## HfV4W in F-43m, #216
PBEsol+SOC results
density of states within about 0.2 eV of the Fermi energy: 1.390 states/eV per atom

## TaNi6Ga in P4/mmm, #123
r²SCAN results
density of states within about 0.2 eV of the Fermi energy: 0.232 states/eV per atom

## Ta5Nb in P4/mmm, #123
r²SCAN results
density of states within about 0.2 eV of the Fermi energy: 1.334 states/eV per atom

## TiCoNiAl in Pmmm
OFR2 results
density of states within about 0.2 eV of the Fermi energy: 0.805 states/eV per atom
mean carrier speed at the Fermi energy: 3.216 10⁵ m/s

## VFeSb in P63/mmc, -3% uniaxial strain along [1-100]
GGA-PBEsol results
density of states within about 0.2 eV of the Fermi energy: 1.382 states/eV per atom
strain energy Es: 7.149 meV/atom
axial stress under uniaxial loading (tensile positive): -5.195 GPa

## cubic perovskite SrFeO3 in Pm-3m
optB88-vdW results
density of states within about 0.2 eV of the Fermi energy: 0.241 states/eV per atom
spin polarization around the Fermi energy: -33.39 %
largest local magnetic moment (spin contribution): 2.780 μ_B
expt.: ordered moment = 2.96 μB (for Fe, at 2 K, by neutron diffraction, on a single crystal)

## Y2VAu3 in R-3m, #166
GGA-PBEsol results
density of states within about 0.2 eV of the Fermi energy: 1.179 states/eV per atom
spin polarization around the Fermi energy: 18.33 %
GH: 36.81 GPa
Young's modulus (Voigt–Reuss–Hill average): 99.13 GPa
elastic modulus C11: 143.9 GPa
elastic modulus C12: 85.89 GPa

## Ti4GaSn in P-6m2, #187
r²SCAN+SOC results
density of states within about 0.2 eV of the Fermi energy: 0.908 states/eV per atom

## Ni2Te in Cmcm, #63, under biaxial strain of +1% in the (010) plane
DFT-LDA results
density of states within about 0.2 eV of the Fermi energy: 1.158 states/eV per atom
strain energy Es: 1.115 meV/atom
mean in-plane normal stress in the tension-positive convention: 1.083 GPa

## Ir2Ag in I4/mmm, #139
optB88-vdW results
density of states within about 0.2 eV of the Fermi energy: 0.921 states/eV per atom
mean carrier speed at the Fermi energy: 3.511 10⁵ m/s

## LaNiBN in P4/nmm, #129
mBEEF results
density of states within about 0.2 eV of the Fermi energy: 0.451 states/eV per atom

## Sc2HfAlN in P4/mmm, #123, in the unit cell of Sc2TiAlN
DFT-LDA results
density of states within about 0.2 eV of the Fermi energy: 0.468 states/eV per atom

## CuRh2Al4 in Cmmm, #65
GGA-PBEsol results
density of states within about 0.2 eV of the Fermi energy: 0.375 states/eV per atom
GH: 73.02 GPa
Young's modulus (Voigt–Reuss–Hill average): 189.7 GPa
ν (Hill average): 0.299
speed of sound (longitudinal, polycrystalline): 6.398 km/s
vt (polycrystal): 3.427 km/s

## HfMoS3Te in P3m1, #156, external pressure of 1 GPa
r²SCAN results
density of states within about 0.2 eV of the Fermi energy: 0.538 states/eV per atom

## PdAg5 in Cmmm, #65, under biaxial strain of +0.8% in the (100) plane
GGA-PBEsol results
density of states within about 0.2 eV of the Fermi energy: 0.275 states/eV per atom
strain energy Es: 0.657 meV/atom
mean in-plane normal stress in the tension-positive convention: 0.839 GPa

## NbVN2 in Imm2, #44, under uniaxial strain of +1.2% in the [001] direction
r²SCAN results
density of states within about 0.2 eV of the Fermi energy: 0.120 states/eV per atom
strain energy Es: 2.218 meV/atom
axial stress under uniaxial loading (tensile positive): 6.092 GPa

## Sb3GaP4 in P3m1, #156, in the unit cell of In3GaP4
r²SCAN results
density of states within about 0.2 eV of the Fermi energy: 0.361 states/eV per atom

## Zr3S4Te2 in P3m1, #156, ε_biax = -3% in the (0001) plane, all other strains zero
optB88-vdW results
density of states within about 0.2 eV of the Fermi energy: 0.277 states/eV per atom

## ScZrNi2 in Fm-3m, #225, in the unit cell of ScZrRu2
GGA-PBEsol results
density of states within about 0.2 eV of the Fermi energy: 0.911 states/eV per atom
mean carrier speed at the Fermi energy: 3.782 10⁵ m/s
largest local magnetic moment (spin contribution): 0.000 μ_B
direction-averaged Drude plasma frequency: 5.038 eV
direction-averaged resistivity scaling figure of merit (ρ0λ): 8.509 10⁻¹⁶ Ω m²

## Ta2WMo2C5 in P3m1, #156
optB88-vdW results
density of states within about 0.2 eV of the Fermi energy: 0.428 states/eV per atom

## MgRuCoSi in F-43m
HSE results
density of states within about 0.2 eV of the Fermi energy: 0.247 states/eV per atom
mean carrier speed at the Fermi energy: 8.976 10⁵ m/s

## Mo4AuC2As in P-6m2, #187, in the unit cell of Ta4AuC2As
HSE results
density of states within about 0.2 eV of the Fermi energy: 0.474 states/eV per atom

## MgHf2C in R-3m
r²SCAN results
density of states within about 0.2 eV of the Fermi energy: 0.433 states/eV per atom
mean carrier speed at the Fermi energy: 3.949 10⁵ m/s
direction-averaged Drude plasma frequency: 3.644 eV
bare in-plane plasma frequency ωp,ab: 4.030 eV
c-axis Drude plasma frequency: 2.715 eV
direction-averaged resistivity scaling figure of merit (ρ0λ): 17.12 10⁻¹⁶ Ω m²

## SnAuAgIn in I-4m2, #119
GGA-PBEsol results
density of states within about 0.2 eV of the Fermi energy: 0.367 states/eV per atom
elastic modulus C11: 104.7 GPa
elastic modulus C12: 82.44 GPa
elastic modulus C13: 68.77 GPa
elastic modulus C33: 104.7 GPa
elastic modulus C44: -8.50 GPa